Calculated properties

Compound & Space group & System & experimental value & Functional & Remark & Result \\
\hline
VCuAl2 & P4/mmm & - & - & HISS & - & B0 146 GPa \\
F2IK & P6_3/mmc & - & - & PBEsol & without LO-TO splitting & highest phonon wavenumber at q = 0 (without LO–TO splitting) 468 cm⁻¹ \\
BaF6Re & R-3 & - & - & LDA+SOC & - & net magnetic moment μ 0.35 μB per atom \\
GeMgSe2 & P-3m1 & - & - & optB88-vdW & - & volume 22.9 Å³/atom \\
Al3As2Sb & P3m1 & - & - & WC & - & hole effective mass (harmonic mean over directions) 0.218 m_0 \\
Ga2Al3P5 & Cm & - & - & HSE06 & - & volume 20.5 Å³/atom \\
BrCsO4 & I4_1/amd & - & volume 20.42 Å³/atom (diffraction) & r²SCAN & - & volume 20.2 Å³/atom \\
BaMgS2O8 & P-3m1 & - & - & PBEsol & - & GH 37.95 GPa; E_Hill 96.06 GPa; elastic tensor component C11 142.0 GPa; elastic tensor component C12 60.34 GPa; elastic tensor component C13 37.43 GPa \\
Y2Rh2PbSi & Imma & - & - & PBEsol & - & volume 20.5 Å³/atom \\
Al4ScTa & F-43m & - & - & PET-MAD-S 1.6 (machine-learned potential) & - & B0 129 GPa \\
Ti6O & P-31m & +2% biaxial strain in the (11-20) plane & unstrained Ti6O (P-31m): volume 15.43 Å³/atom (diffraction) & PBEsol & - & volume 15.1 Å³/atom \\
Ba2O6TaTl & Fm-3m & uniaxial [001] strain of -1.6% & - & r²SCAN & without LO-TO splitting & highest phonon wavenumber at q = 0 (without LO–TO splitting) 816 cm⁻¹ \\
AgAuInNi & F222 & - & - & r²SCAN & - & volume 16.4 Å³/atom \\
GaN6Sc3Y2 & P3m1 & - & - & PET-MAD-S 1.6 (machine-learned potential) & - & B0 140 GPa \\
ZnO & F-43m & +2.4% uniaxial strain along [001], other dimensions held & - & rSCAN & - & strain-induced change in total energy 3.792 meV per atom; uniaxial stress σ (positive in tension) 3.987 GPa \\
InScZr & Cmcm & - & - & HSE06 & - & computed band-gap energy 0.00 eV \\
In2STe2 & Imm2 & - & - & PBEsol & - & θD from the mean sound velocity 161.7 K \\
alpha-NaAlO2 & R-3m & - & NaAlO2 (Pna21): formation enthalpy -1136 kJ/mol (298 K) & MS-B86bl & - & ΔEf -2.46 eV/atom \\
InGaS2 & P3m1 & - & - & r2SCAN+D3(BJ) & - & lowest q = 0 optical phonon frequency ν_opt (minus sign if imaginary) 21.24 cm⁻¹ \\
Ag4Al & Immm & - & - & LDA & doubtful: it includes the strain energy of another functional's geometry & ΔEf -0.05 eV/atom \\
boron nitride & P-6m2 & uniaxial [0001] strain of +0.5% & - & vdW-DF-cx & - & strain-induced change in total energy 0.033 meV per atom; uniaxial stress σ (positive in tension) 0.243 GPa \\
AsClSe & C2/m & at 4 GPa & - & rVV10 & - & distance from selenium to the furthest atom in its first coordination sphere 2.579 Å; volume change -9.634 % \\
AsGa7Sb6 & R3m & - & - & PBEsol & - & B0 54 GPa \\
GaAl4As5 & R3m & - & - & SCAN0 & - & computed band-gap energy 2.86 eV \\